Relaxed structures from a DFT study of Mo on Bi's site in Bi2Se3 (R-3m)

They can include metastable forms and reference structures, such as a clean host or a free molecule. Learned potentials proposed many of the starting structures, and made any amorphous part.

A periodic cell (Bi37MoSe57, charge +2, atomic moments summing to 1 μB), relaxed in r2SCAN+rVV10:
95
Lattice="-4.1447 9.5717 -9.76 -14.5063 3.5894 0 -4.1447 11.9646 9.76" pbc="T T T"
Bi -12.46 11.949 -7.809
Bi -8.292 11.937 -7.805
Bi -16.589 11.966 -7.819
Se -4.149 7.182 -6.264
Se -14.523 10.758 -6.262
Se -10.378 10.754 -6.259
Se -6.219 10.758 -6.256
Se -16.577 14.364 -6.266
Se -12.402 14.377 -6.285
Se -8.305 14.353 -6.275
Se -10.371 5.986 -3.495
Se -6.217 5.994 -3.481
Se -16.587 9.587 -3.477
Se -12.44 9.567 -3.485
Se -8.291 9.576 -3.478
Se -4.139 9.573 -3.498
Se -10.327 13.133 -3.456
Se -14.507 13.153 -3.48
Se -6.217 13.151 -3.478
Se -16.588 16.744 -3.489
Se -12.471 16.735 -3.468
Se -8.324 16.766 -3.511
Bi -12.444 4.785 -1.937
Bi -8.314 4.798 -1.931
Bi -4.152 4.784 -1.945
Bi -14.505 8.367 -1.928
Bi -10.371 8.36 -1.928
Bi -6.229 8.377 -1.946
Bi -12.46 11.945 -1.919
Bi -16.592 11.967 -1.939
Bi -8.302 11.972 -1.942
Bi -18.655 15.557 -1.945
Bi -14.508 15.571 -1.945
Bi -10.344 15.574 -1.914
Bi -6.225 15.576 -1.934
Bi -16.611 19.167 -1.933
Bi -12.432 19.175 -1.933
Bi -8.289 19.158 -1.944
Se -0.017 0.012 -0.001
Se -10.366 3.6 0.007
Se -6.221 3.64 0.043
Se -2.084 3.598 0.011
Se -12.441 7.183 0.009
Se -8.29 7.193 0.006
Se -14.505 10.759 -0.005
Se -10.337 10.756 0.043
Se -12.468 14.346 0.019
Se -8.306 14.35 0.015
Se -14.547 17.934 0.003
Se -10.379 17.943 -0.008
Se -18.678 17.958 -0.024
Se -20.744 21.538 -0.007
Se -16.592 21.547 -0.008
Se -12.459 21.532 0.007
Se -4.148 7.431 0.162
Se -6.011 10.653 0.163
Se -16.809 14.234 0.159
Mo -4.207 9.552 1.803
Bi -6.207 5.933 1.877
Bi -14.518 5.985 1.946
Bi -10.373 5.988 1.927
Bi -16.62 9.574 1.922
Bi -8.334 9.617 1.882
Bi -6.242 13.143 1.914
Bi -14.528 13.201 1.901
Bi -16.564 16.74 1.888
Bi -12.429 16.771 1.943
Bi -8.292 16.754 1.943
Bi -18.673 20.324 1.931
Bi -14.52 20.337 1.946
Bi -10.365 20.339 1.942
Bi -12.478 9.58 1.952
Bi -10.393 13.188 1.963
Se -5.932 8.554 3.219
Se -16.851 12.127 3.22
Se -18.654 15.258 3.214
Se -14.545 8.397 3.502
Se -10.342 8.407 3.476
Se -12.501 11.992 3.49
Se -8.307 11.973 3.488
Se -6.22 15.531 3.49
Se -14.524 15.566 3.472
Se -10.376 15.576 3.508
Se -16.607 19.099 3.474
Se -12.444 19.152 3.499
Se -16.601 14.363 6.249
Se -14.539 10.786 6.259
Se -10.378 10.801 6.271
Se -6.234 10.773 6.252
Se -12.447 14.371 6.277
Se -8.302 14.416 6.298
Se -18.665 17.93 6.264
Bi -14.529 13.179 7.82
Bi -10.393 13.155 7.835
Bi -6.207 13.171 7.838

A periodic cell (Bi37MoSe57, charge +3), relaxed in r2SCAN+rVV10:
95
Lattice="-4.1447 9.5717 -9.76 -14.5063 3.5894 0 -4.1447 11.9646 9.76" pbc="T T T"
Bi -16.595 11.952 -7.852
Bi -12.471 11.932 -7.84
Bi -8.303 11.911 -7.836
Se -4.147 7.176 -6.303
Se -14.524 10.747 -6.307
Se -10.377 10.749 -6.291
Se -6.216 10.746 -6.298
Se -16.584 14.348 -6.304
Se -12.417 14.343 -6.318
Se -8.296 14.325 -6.326
Se -10.374 5.988 -3.481
Se -6.222 6.009 -3.466
Se -16.587 9.579 -3.47
Se -12.425 9.567 -3.468
Se -8.279 9.561 -3.459
Se -4.152 9.564 -3.48
Se -14.505 13.143 -3.467
Se -6.219 13.144 -3.47
Se -16.594 16.735 -3.483
Se -12.454 16.727 -3.504
Se -8.327 16.753 -3.506
Se -10.332 13.134 -3.437
Bi -4.145 4.788 -1.953
Bi -8.3 11.973 -1.957
Bi -12.422 19.165 -1.95
Bi -12.442 4.794 -1.94
Bi -8.315 4.798 -1.924
Bi -14.495 8.374 -1.935
Bi -10.36 8.352 -1.915
Bi -6.221 8.369 -1.943
Bi -12.456 11.931 -1.916
Bi -16.589 11.966 -1.942
Bi -14.531 15.548 -1.931
Bi -18.647 15.556 -1.948
Bi -10.368 15.594 -1.936
Bi -6.215 15.572 -1.942
Bi -16.613 19.168 -1.942
Bi -8.275 19.157 -1.947
Se -10.366 3.597 -0.01
Se -6.222 3.644 0.035
Se -2.087 3.62 0.01
Se -12.438 7.177 -0.006
Se -8.291 7.189 0.009
Se -14.509 10.761 -0.015
Se -12.463 14.343 0.015
Se -8.273 14.317 0.03
Se -18.679 17.949 -0.035
Se -14.543 17.936 -0.001
Se -10.378 17.93 -0.021
Se -20.75 21.535 -0.031
Se -16.598 21.54 -0.028
Se -12.454 21.525 -0.017
Se -10.327 10.752 0.052
Se -16.763 14.261 0.106
Se -4.167 7.475 0.193
Se -5.966 10.597 0.214
Bi -14.507 13.218 1.844
Bi -16.526 16.77 1.822
Bi -6.231 5.897 1.868
Bi -14.519 5.963 1.917
Bi -10.389 5.972 1.904
Bi -16.64 9.523 1.861
Bi -12.498 9.579 1.922
Bi -8.377 9.596 1.886
Mo -4.241 9.551 1.854
Bi -6.292 13.159 1.863
Bi -12.422 16.774 1.941
Bi -8.307 16.76 1.912
Bi -18.669 20.322 1.891
Bi -14.519 20.344 1.929
Bi -10.37 20.333 1.914
Bi -10.416 13.178 1.96
Se -16.887 12.134 3.148
Se -5.943 8.536 3.243
Se -18.644 15.207 3.153
Se -14.578 8.394 3.438
Se -10.371 8.399 3.449
Se -8.319 11.979 3.446
Se -6.23 15.504 3.423
Se -14.526 15.567 3.427
Se -16.604 19.106 3.429
Se -12.513 11.981 3.459
Se -10.369 15.58 3.483
Se -12.442 19.158 3.468
Se -14.534 10.78 6.27
Se -10.372 10.794 6.283
Se -6.237 10.785 6.252
Se -16.61 14.361 6.253
Se -12.448 14.375 6.29
Se -8.311 14.426 6.313
Se -18.672 17.941 6.276
Bi -14.523 13.182 7.816
Bi -10.388 13.152 7.833
Bi -6.203 13.162 7.826
Se -4.166 11.973 9.737

A periodic cell (Bi19MoSe30, charge +3), relaxed in HSE06 with forces of up to 0.13 eV/Å left:
50
Lattice="-10.3616 3.5894 0 -4.1447 -4.7858 -9.76 -6.217 -5.9823 9.76" pbc="T T T"
Se -4.193 -4.797 -9.72
Bi -12.395 -2.364 -7.789
Bi -8.274 -2.446 -7.824
Se -10.358 -3.647 -6.313
Se -6.205 -3.633 -6.311
Se -14.513 -3.549 -6.318
Se -12.392 0.032 -6.288
Se -16.608 -4.78 -3.468
Se -12.461 -4.77 -3.413
Se -8.258 -4.793 -3.419
Se -14.491 -1.221 -3.434
Se -10.338 -1.244 -3.389
Se -6.2 -1.198 -3.43
Bi -14.512 -5.985 -1.934
Bi -10.352 -5.998 -1.906
Bi -6.225 -5.995 -1.904
Bi -18.647 -5.939 -1.946
Bi -12.477 -2.399 -1.893
Bi -8.311 -2.406 -1.921
Bi -4.153 -2.404 -1.9
Bi -10.362 1.232 -1.94
Se -8.305 -7.199 0.008
Se -16.585 -7.131 0.043
Se -12.447 -7.132 0.028
Se -4.175 0.009 -0.015
Se -10.3 -3.614 0.053
Se -8.28 -0.033 0.089
Se -5.955 -3.751 0.208
Se -14.502 -3.312 0.218
Se -12.688 -0.135 0.199
Bi -1.983 -1.175 1.842
Bi -16.549 -4.855 1.864
Bi -12.49 -4.84 1.89
Bi -8.351 -4.729 1.865
Mo -14.53 -1.172 1.887
Bi -6.282 -1.198 1.86
Bi -10.381 -1.13 1.894
Bi -10.339 -8.364 1.964
Se -5.903 -5.813 3.171
Se -4.133 -2.752 3.176
Se -12.731 -2.224 3.181
Se -14.5 -5.995 3.449
Se -10.361 -5.929 3.444
Se -8.343 -2.359 3.411
Se -8.282 -7.196 6.334
Se -14.574 -3.624 6.306
Se -6.24 -3.603 6.31
Se -10.394 -3.538 6.312
Bi -12.422 -4.802 7.823
Bi -8.305 -4.78 7.848

A periodic cell (Bi19MoSe30, charge +1, net moment 2 μB), relaxed in HSE06:
50
Lattice="-10.3616 3.5894 0 -4.1447 -4.7858 -9.76 -6.217 -5.9823 9.76" pbc="T T T"
Bi -12.405 -2.385 -7.811
Bi -8.282 -2.404 -7.817
Se -14.505 -3.578 -6.311
Se -10.341 -3.604 -6.3
Se -6.229 -3.606 -6.299
Se -12.411 0.028 -6.294
Se -16.595 -4.798 -3.439
Se -12.463 -4.792 -3.418
Se -8.285 -4.799 -3.421
Se -14.494 -1.218 -3.441
Se -10.321 -1.234 -3.411
Se -6.203 -1.194 -3.426
Bi -18.672 -5.969 -1.897
Bi -14.534 -6.001 -1.923
Bi -10.372 -5.999 -1.892
Bi -6.231 -5.999 -1.914
Bi -12.46 -2.41 -1.904
Bi -8.308 -2.391 -1.914
Bi -4.145 -2.386 -1.923
Bi -10.343 1.223 -1.914
Se -16.593 -7.168 0.016
Se -12.436 -7.171 0.013
Se -8.298 -7.196 0.001
Se -10.317 -3.599 0.029
Se -8.323 -0.014 0.029
Se -4.173 -0.001 0
Se -0.02 0.001 0.003
Se -6.003 -3.709 0.145
Se -14.489 -3.397 0.137
Se -12.653 -0.108 0.142
Mo -14.508 -1.214 1.689
Bi -16.556 -4.77 1.917
Bi -12.459 -4.764 1.917
Bi -8.291 -4.753 1.894
Bi -10.378 -1.161 1.895
Bi -6.179 -1.239 1.921
Bi -2.089 -1.241 1.93
Bi -10.362 -8.376 1.952
Se -5.937 -5.812 3.183
Se -4.147 -2.672 3.234
Se -12.703 -2.223 3.185
Se -10.322 -5.934 3.446
Se -8.335 -2.375 3.42
Se -14.491 -5.959 3.46
Se -8.295 -7.191 6.332
Se -14.565 -3.625 6.316
Se -10.405 -3.553 6.331
Se -6.248 -3.599 6.332
Bi -12.441 -4.782 7.876
Bi -8.288 -4.774 7.882

A periodic cell (Bi19MoSe30, net moment 3 μB), relaxed in HSE06:
50
Lattice="-10.3616 3.5894 0 -4.1447 -4.7858 -9.76 -6.217 -5.9823 9.76" pbc="T T T"
Bi -12.419 -2.395 -7.82
Bi -8.287 -2.4 -7.828
Se -14.517 -3.587 -6.314
Se -10.347 -3.603 -6.31
Se -6.235 -3.604 -6.307
Se -12.416 0.028 -6.302
Se -16.589 -4.799 -3.436
Se -12.462 -4.794 -3.42
Se -8.297 -4.79 -3.416
Se -14.513 -1.213 -3.443
Se -10.328 -1.224 -3.409
Se -6.228 -1.199 -3.424
Bi -18.669 -5.967 -1.89
Bi -14.529 -5.999 -1.921
Bi -10.373 -5.986 -1.885
Bi -6.224 -5.985 -1.913
Bi -12.449 -2.406 -1.891
Bi -8.305 -2.381 -1.905
Bi -4.145 -2.389 -1.924
Bi -10.352 1.222 -1.902
Se -16.592 -7.178 0.01
Se -12.438 -7.181 0.008
Se -8.302 -7.196 0
Se -10.356 -3.585 0.002
Se -8.297 0.003 0.006
Se -4.159 0.001 -0.005
Se -0.011 0.004 0.001
Se -6.05 -3.682 0.105
Se -14.497 -3.404 0.113
Se -12.596 -0.087 0.107
Mo -14.501 -1.196 1.652
Bi -8.24 -4.789 1.932
Bi -16.551 -4.745 1.933
Bi -12.443 -4.745 1.926
Bi -6.195 -1.25 1.916
Bi -10.407 -1.211 1.922
Bi -2.095 -1.248 1.919
Bi -10.366 -8.365 1.954
Se -5.973 -5.842 3.227
Se -4.145 -2.659 3.221
Se -12.667 -2.256 3.226
Se -8.297 -2.403 3.444
Se -14.495 -5.958 3.452
Se -10.341 -5.951 3.463
Se -8.276 -7.181 6.323
Se -14.561 -3.622 6.336
Se -6.229 -3.589 6.334
Se -10.391 -3.549 6.335
Bi -12.461 -4.789 7.891
Bi -8.289 -4.771 7.87

A periodic cell (Bi19MoSe30, charge +2, net moment 1 μB), relaxed in HSE06 with forces of up to 0.12 eV/Å left:
50
Lattice="-10.3616 3.5894 0 -4.1447 -4.7858 -9.76 -6.217 -5.9823 9.76" pbc="T T T"
Bi -12.393 -2.377 -7.807
Bi -8.277 -2.428 -7.819
Se -14.497 -3.558 -6.313
Se -10.351 -3.616 -6.302
Se -6.213 -3.624 -6.31
Se -12.396 0.033 -6.306
Se -16.601 -4.784 -3.439
Se -12.468 -4.777 -3.413
Se -8.278 -4.794 -3.421
Se -14.493 -1.215 -3.432
Se -10.331 -1.239 -3.401
Se -6.201 -1.198 -3.422
Bi -18.662 -5.956 -1.932
Bi -14.519 -5.992 -1.924
Bi -10.365 -6 -1.908
Bi -6.234 -5.989 -1.9
Bi -12.471 -2.394 -1.904
Bi -8.309 -2.397 -1.924
Bi -4.148 -2.4 -1.897
Bi -10.354 1.227 -1.924
Se -12.44 -7.151 0.014
Se -8.302 -7.198 0.001
Se -16.588 -7.146 0.033
Se -4.169 0.013 -0.01
Se -0.042 -0.009 0.021
Se -10.307 -3.618 0.053
Se -8.311 -0.028 0.059
Se -5.992 -3.717 0.181
Se -14.502 -3.349 0.164
Se -12.659 -0.12 0.169
Mo -14.531 -1.213 1.817
Bi -16.541 -4.829 1.879
Bi -12.489 -4.797 1.908
Bi -8.327 -4.728 1.872
Bi -6.243 -1.224 1.903
Bi -2.015 -1.216 1.885
Bi -10.383 -1.138 1.894
Bi -10.354 -8.371 1.952
Se -5.905 -5.818 3.194
Se -4.136 -2.711 3.176
Se -12.715 -2.219 3.209
Se -10.354 -5.929 3.432
Se -8.345 -2.366 3.42
Se -14.506 -5.978 3.463
Se -8.29 -7.202 6.339
Se -14.574 -3.624 6.306
Se -6.236 -3.601 6.311
Se -10.403 -3.544 6.329
Bi -12.44 -4.794 7.843
Bi -8.293 -4.781 7.858

A periodic cell (Bi19MoSe30, charge -1), relaxed in HSE06 with forces of up to 0.14 eV/Å left:
50
Lattice="-10.3616 3.5894 0 -4.1447 -4.7858 -9.76 -6.217 -5.9823 9.76" pbc="T T T"
Bi -12.422 -2.407 -7.85
Bi -8.298 -2.398 -7.846
Se -14.526 -3.591 -6.344
Se -10.356 -3.611 -6.324
Se -6.242 -3.619 -6.323
Se -12.403 0.019 -6.32
Se -16.582 -4.814 -3.417
Se -12.467 -4.817 -3.409
Se -8.291 -4.817 -3.409
Se -14.522 -1.208 -3.427
Se -10.31 -1.208 -3.404
Se -6.239 -1.21 -3.41
Bi -18.695 -5.99 -1.889
Bi -14.538 -6.014 -1.931
Bi -10.385 -5.996 -1.897
Bi -6.233 -5.986 -1.894
Bi -12.468 -2.406 -1.889
Bi -8.301 -2.381 -1.898
Bi -4.151 -2.393 -1.907
Bi -10.341 1.205 -1.911
Se -10.364 -10.764 0.002
Se -16.591 -7.194 0.007
Se -12.432 -7.19 0.017
Se -8.31 -7.201 -0.013
Se -10.362 -3.607 -0.009
Se -8.298 -0.018 -0.004
Se -4.192 -0.007 -0.01
Se -6.051 -3.701 0.096
Se -14.468 -3.365 0.137
Se -12.64 -0.109 0.106
Mo -14.545 -1.196 1.678
Bi -10.368 -8.372 1.931
Bi -16.569 -4.753 1.925
Bi -8.257 -4.8 1.926
Bi -12.46 -4.731 1.895
Bi -6.193 -1.262 1.914
Bi -10.439 -1.219 1.89
Bi -2.109 -1.244 1.91
Se -5.921 -5.813 3.186
Se -4.151 -2.695 3.192
Se -12.733 -2.223 3.186
Se -14.503 -5.957 3.43
Se -10.338 -5.961 3.443
Se -8.332 -2.417 3.424
Se -8.274 -7.197 6.335
Se -14.57 -3.618 6.313
Se -10.389 -3.564 6.332
Se -6.252 -3.623 6.327
Bi -12.475 -4.783 7.883
Bi -8.303 -4.787 7.878

A periodic cell (Bi19MoSe30, charge -1, net moment 2 μB), relaxed in HSE06:
50
Lattice="-10.3616 3.5894 0 -4.1447 -4.7858 -9.76 -6.217 -5.9823 9.76" pbc="T T T"
Bi -12.423 -2.401 -7.837
Bi -8.293 -2.412 -7.845
Se -14.532 -3.596 -6.338
Se -10.361 -3.625 -6.335
Se -6.238 -3.616 -6.326
Se -12.408 0.022 -6.327
Se -16.606 -4.817 -3.425
Se -12.464 -4.809 -3.417
Se -8.299 -4.809 -3.413
Se -14.513 -1.218 -3.431
Se -10.315 -1.223 -3.406
Se -6.226 -1.195 -3.417
Bi -18.689 -5.981 -1.876
Bi -14.543 -6.001 -1.924
Bi -10.385 -5.988 -1.882
Bi -6.241 -5.994 -1.917
Bi -12.453 -2.414 -1.898
Bi -8.302 -2.383 -1.91
Bi -4.152 -2.392 -1.924
Bi -10.359 1.216 -1.904
Se -16.597 -7.18 0.012
Se -12.44 -7.185 0.016
Se -8.308 -7.202 -0.01
Se -10.355 -3.597 -0.004
Se -8.306 -0.011 -0.003
Se -4.181 -0.013 -0.007
Se -0.026 0 0.005
Se -6.059 -3.69 0.075
Se -14.481 -3.408 0.096
Se -12.6 -0.099 0.087
Mo -14.521 -1.2 1.63
Bi -10.371 -8.367 1.935
Bi -8.253 -4.791 1.921
Bi -16.558 -4.747 1.922
Bi -12.452 -4.747 1.901
Bi -6.21 -1.265 1.903
Bi -2.105 -1.252 1.914
Bi -10.42 -1.219 1.907
Se -5.977 -5.836 3.222
Se -4.166 -2.673 3.208
Se -12.682 -2.257 3.197
Se -14.501 -5.968 3.425
Se -10.343 -5.952 3.441
Se -8.32 -2.408 3.429
Se -8.279 -7.179 6.328
Se -14.567 -3.629 6.337
Se -10.401 -3.553 6.349
Se -6.244 -3.603 6.351
Bi -12.472 -4.793 7.907
Bi -8.298 -4.781 7.881

A periodic cell (Bi19MoSe30, charge -3), relaxed in HSE06:
50
Lattice="-10.3616 3.5894 0 -4.1447 -4.7858 -9.76 -6.217 -5.9823 9.76" pbc="T T T"
Bi -12.36 -2.439 -7.895
Bi -8.268 -2.354 -7.832
Se -10.338 -3.655 -6.391
Se -14.451 -3.56 -6.372
Se -6.236 -3.607 -6.352
Se -12.449 -0.036 -6.339
Se -8.496 -4.705 -3.505
Se -14.461 -1.186 -3.454
Se -16.588 -4.819 -3.39
Se -12.482 -4.8 -3.422
Se -10.336 -1.253 -3.357
Se -6.226 -1.269 -3.392
Bi -6.249 -5.95 -2.016
Bi -18.683 -5.988 -1.856
Bi -14.499 -6.047 -1.912
Bi -10.395 -5.959 -1.873
Bi -8.361 -2.48 -1.865
Bi -4.124 -2.439 -1.865
Bi -10.378 1.171 -1.851
Bi -12.455 -2.455 -1.84
Se -14.754 -3.418 -0.189
Se -8.324 -7.176 -0.068
Se -16.561 -7.22 -0.033
Se -12.448 -7.177 -0.007
Se -10.411 -3.614 0.022
Se -8.211 -0.035 0.006
Se -4.14 -0.016 0.007
Se -10.355 3.574 -0.017
Se -12.574 -0.188 0.148
Se -5.888 -3.834 0.152
Mo -14.344 -1.546 1.708
Bi -2.094 -1.295 1.85
Bi -6.122 -1.387 1.86
Bi -10.371 -8.266 1.964
Bi -8.239 -4.883 1.99
Bi -16.642 -4.843 1.955
Bi -10.28 -1.186 1.959
Bi -12.905 -3.958 2.074
Se -4.09 -2.827 3.116
Se -5.883 -5.941 3.173
Se -14.626 -5.96 3.449
Se -10.15 -6.052 3.527
Se -8.24 -2.443 3.455
Se -12.499 -1.8 3.544
Se -10.339 -3.598 6.334
Se -8.225 -7.242 6.38
Se -14.573 -3.686 6.359
Se -6.218 -3.607 6.367
Bi -12.466 -4.849 7.855
Bi -8.271 -4.757 7.932

A periodic cell (Bi19MoSe30, charge -1, net moment 4 μB), relaxed in HSE06:
50
Lattice="-10.3616 3.5894 0 -4.1447 -4.7858 -9.76 -6.217 -5.9823 9.76" pbc="T T T"
Se -4.164 -4.782 -9.742
Bi -12.417 -2.396 -7.823
Bi -8.282 -2.401 -7.838
Se -14.524 -3.591 -6.333
Se -10.348 -3.618 -6.33
Se -6.233 -3.612 -6.325
Se -12.404 0.032 -6.321
Se -16.597 -4.814 -3.412
Se -12.457 -4.805 -3.406
Se -8.297 -4.799 -3.404
Se -14.504 -1.214 -3.425
Se -10.31 -1.213 -3.396
Se -6.219 -1.183 -3.409
Bi -18.676 -5.975 -1.873
Bi -14.532 -6 -1.907
Bi -10.375 -5.982 -1.876
Bi -6.228 -5.986 -1.912
Bi -12.441 -2.404 -1.899
Bi -8.297 -2.381 -1.902
Bi -4.142 -2.386 -1.922
Bi -10.354 1.225 -1.891
Se -16.59 -7.172 0.021
Se -12.435 -7.178 0.018
Se -8.297 -7.193 0.002
Se -10.348 -3.584 -0.002
Se -8.301 -0.001 0.007
Se -4.171 -0.007 0.001
Se -6.058 -3.684 0.079
Se -14.485 -3.406 0.098
Se -12.593 -0.09 0.09
Mo -14.51 -1.189 1.634
Bi -10.361 -8.364 1.948
Bi -8.243 -4.783 1.923
Bi -16.544 -4.74 1.927
Bi -12.439 -4.744 1.914
Bi -6.203 -1.257 1.912
Bi -2.097 -1.252 1.918
Bi -10.412 -1.212 1.913
Se -5.97 -5.826 3.216
Se -4.161 -2.671 3.214
Se -12.679 -2.249 3.203
Se -14.488 -5.959 3.432
Se -10.336 -5.942 3.448
Se -8.315 -2.401 3.43
Se -8.27 -7.169 6.337
Se -14.563 -3.624 6.351
Se -10.393 -3.551 6.359
Se -6.233 -3.596 6.36
Bi -12.463 -4.785 7.91
Bi -8.291 -4.771 7.886

A periodic cell (Bi19MoSe30, charge -3, net moment 2 μB), relaxed in HSE06:
50
Lattice="-10.3616 3.5894 0 -4.1447 -4.7858 -9.76 -6.217 -5.9823 9.76" pbc="T T T"
Se -4.168 -4.78 -9.726
Bi -8.277 -2.41 -7.855
Bi -12.425 -2.405 -7.832
Se -10.343 -3.627 -6.351
Se -14.529 -3.59 -6.344
Se -6.24 -3.622 -6.342
Se -12.401 0.031 -6.339
Se -16.6 -4.823 -3.39
Se -12.449 -4.811 -3.393
Se -8.29 -4.805 -3.393
Se -14.502 -1.219 -3.414
Se -10.307 -1.208 -3.382
Se -6.222 -1.171 -3.405
Bi -18.683 -5.962 -1.858
Bi -14.529 -5.991 -1.889
Bi -10.37 -5.969 -1.863
Bi -6.227 -5.98 -1.901
Bi -12.435 -2.401 -1.899
Bi -8.296 -2.372 -1.904
Bi -4.145 -2.383 -1.928
Bi -10.363 1.236 -1.877
Se -16.59 -7.168 0.024
Se -12.432 -7.171 0.021
Se -8.298 -7.187 0.009
Se -10.336 -3.589 -0.002
Se -8.312 -0.01 0.012
Se -4.167 -0.012 -0.002
Se -6.053 -3.679 0.056
Se -14.479 -3.416 0.089
Se -12.604 -0.09 0.076
Mo -14.516 -1.19 1.618
Bi -10.358 -8.376 1.947
Bi -12.428 -4.751 1.905
Bi -8.227 -4.786 1.934
Bi -16.528 -4.741 1.927
Bi -6.212 -1.257 1.898
Bi -2.099 -1.265 1.9
Bi -10.417 -1.222 1.924
Se -5.936 -5.825 3.22
Se -4.18 -2.676 3.195
Se -12.711 -2.251 3.187
Se -14.481 -5.968 3.414
Se -10.33 -5.932 3.432
Se -8.324 -2.392 3.425
Se -8.254 -7.161 6.345
Se -14.578 -3.623 6.369
Se -6.223 -3.598 6.371
Se -10.397 -3.547 6.387
Bi -12.482 -4.78 7.924
Bi -8.295 -4.759 7.882

A periodic cell (Bi19MoSe30, charge +3), relaxed in DD-RSH-CAM:
50
Lattice="-10.3616 3.5894 0 -4.1447 -4.7858 -9.76 -6.217 -5.9823 9.76" pbc="T T T"
Se -4.19 -4.797 -9.72
Bi -12.396 -2.365 -7.784
Bi -8.275 -2.443 -7.818
Se -10.355 -3.648 -6.296
Se -6.208 -3.635 -6.294
Se -14.515 -3.549 -6.303
Se -12.393 0.034 -6.272
Se -16.607 -4.779 -3.484
Se -12.46 -4.768 -3.43
Se -8.256 -4.792 -3.432
Se -14.491 -1.222 -3.447
Se -10.34 -1.246 -3.404
Se -6.2 -1.198 -3.447
Bi -18.647 -5.942 -1.953
Bi -14.512 -5.984 -1.94
Bi -10.352 -5.998 -1.912
Bi -6.225 -5.996 -1.908
Bi -12.473 -2.4 -1.897
Bi -8.31 -2.404 -1.923
Bi -4.154 -2.403 -1.905
Bi -10.363 1.231 -1.945
Se -8.306 -7.201 0.009
Se -16.584 -7.131 0.042
Se -12.447 -7.132 0.028
Se -4.175 0.01 -0.016
Se -10.301 -3.614 0.052
Se -8.281 -0.03 0.086
Se -5.957 -3.75 0.21
Se -14.502 -3.313 0.22
Se -12.687 -0.132 0.198
Bi -16.55 -4.846 1.876
Bi -12.486 -4.833 1.9
Bi -8.342 -4.734 1.876
Mo -14.528 -1.175 1.879
Bi -6.275 -1.203 1.87
Bi -1.992 -1.18 1.851
Bi -10.382 -1.134 1.901
Bi -10.342 -8.366 1.971
Se -5.899 -5.812 3.182
Se -4.134 -2.757 3.183
Se -12.735 -2.22 3.189
Se -8.341 -2.359 3.427
Se -14.499 -5.991 3.466
Se -10.361 -5.929 3.463
Se -8.285 -7.199 6.318
Se -14.573 -3.624 6.285
Se -6.239 -3.604 6.293
Se -10.393 -3.539 6.296
Bi -12.424 -4.799 7.816
Bi -8.306 -4.78 7.842

A periodic cell (Bi19MoSe30, charge +1, net moment 2 μB), relaxed in DD-RSH-CAM with forces of up to 0.10 eV/Å left:
50
Lattice="-10.3616 3.5894 0 -4.1447 -4.7858 -9.76 -6.217 -5.9823 9.76" pbc="T T T"
Bi -12.405 -2.385 -7.806
Bi -8.282 -2.403 -7.811
Se -14.505 -3.578 -6.295
Se -10.339 -3.603 -6.284
Se -6.229 -3.606 -6.283
Se -12.411 0.029 -6.278
Se -16.597 -4.798 -3.454
Se -14.493 -1.218 -3.454
Se -12.462 -4.792 -3.434
Se -8.284 -4.8 -3.434
Se -10.322 -1.235 -3.429
Se -6.2 -1.193 -3.443
Bi -18.672 -5.971 -1.904
Bi -14.534 -6 -1.929
Bi -10.372 -5.999 -1.897
Bi -6.231 -6 -1.918
Bi -12.456 -2.41 -1.908
Bi -8.306 -2.39 -1.92
Bi -4.146 -2.387 -1.924
Bi -10.344 1.222 -1.922
Se -16.592 -7.167 0.015
Se -12.437 -7.17 0.013
Se -8.298 -7.196 0.002
Se -10.317 -3.596 0.027
Se -8.323 -0.013 0.025
Se -4.175 -0.002 0
Se -0.019 0 0.003
Se -6.013 -3.708 0.145
Se -14.487 -3.4 0.136
Se -12.648 -0.105 0.139
Mo -14.508 -1.212 1.689
Bi -16.556 -4.767 1.925
Bi -12.457 -4.761 1.926
Bi -8.286 -4.757 1.904
Bi -10.381 -1.163 1.902
Bi -6.181 -1.239 1.927
Bi -2.09 -1.242 1.936
Bi -10.362 -8.378 1.959
Se -5.942 -5.81 3.198
Se -4.148 -2.673 3.245
Se -12.7 -2.222 3.198
Se -8.337 -2.376 3.437
Se -14.49 -5.956 3.478
Se -10.32 -5.936 3.466
Se -8.299 -7.194 6.318
Se -14.563 -3.624 6.295
Se -10.404 -3.555 6.314
Se -6.25 -3.601 6.317
Bi -12.441 -4.781 7.869
Bi -8.291 -4.774 7.877

A periodic cell (Bi19MoSe30, net moment 3 μB), relaxed in DD-RSH-CAM:
50
Lattice="-10.3616 3.5894 0 -4.1447 -4.7858 -9.76 -6.217 -5.9823 9.76" pbc="T T T"
Bi -12.419 -2.395 -7.814
Bi -8.287 -2.4 -7.822
Se -14.516 -3.586 -6.297
Se -10.346 -3.603 -6.293
Se -6.235 -3.604 -6.291
Se -12.416 0.029 -6.285
Se -16.59 -4.8 -3.452
Se -14.513 -1.214 -3.459
Se -12.461 -4.794 -3.437
Se -8.296 -4.792 -3.431
Se -10.329 -1.225 -3.425
Se -6.228 -1.198 -3.44
Bi -18.669 -5.968 -1.897
Bi -14.529 -5.997 -1.928
Bi -10.373 -5.986 -1.89
Bi -6.224 -5.986 -1.918
Bi -12.448 -2.405 -1.897
Bi -8.304 -2.382 -1.909
Bi -4.145 -2.388 -1.931
Bi -10.353 1.221 -1.908
Se -16.591 -7.176 0.01
Se -12.439 -7.18 0.009
Se -8.302 -7.195 0.001
Se -10.355 -3.585 0.002
Se -8.299 0.001 0.006
Se -4.158 0 -0.004
Se -0.011 0.003 0.002
Se -6.052 -3.68 0.105
Se -14.498 -3.406 0.113
Se -12.595 -0.086 0.106
Mo -14.501 -1.195 1.657
Bi -8.241 -4.789 1.938
Bi -16.55 -4.745 1.939
Bi -12.443 -4.746 1.932
Bi -10.407 -1.21 1.929
Bi -6.196 -1.25 1.922
Bi -2.094 -1.248 1.924
Bi -10.366 -8.365 1.961
Se -5.97 -5.84 3.241
Se -4.145 -2.662 3.233
Se -12.67 -2.255 3.239
Se -14.495 -5.957 3.469
Se -10.342 -5.949 3.481
Se -8.297 -2.402 3.462
Se -8.276 -7.181 6.306
Se -14.56 -3.623 6.319
Se -10.391 -3.552 6.318
Se -6.229 -3.59 6.318
Bi -12.461 -4.788 7.884
Bi -8.29 -4.771 7.863
